Calculated properties

crystal & space group & system & theory & calculated band gap [eV] & experimental value \\
\hline
ordered In$_{0.5}$Ga$_{0.5}$S & - & two-dimensional crystal & PBE+D3(BJ) & 1.99 & - \\
chalcopyrite AgAlS$_{2}$ & I-42d & - & DFT (PBEsol) & 1.83 & band gap 3.13 eV (single crystal, room-temperature gap) \\
MoSeTe & - & two-dimensional crystal & HSE06 hybrid DFT & 1.87 & - \\
Au$_{2}$Ni$_{2}$Pd$_{2}$InGe & P3m1 & (2,2) superlattice & DFT (PBEsol) & 0.00 & - \\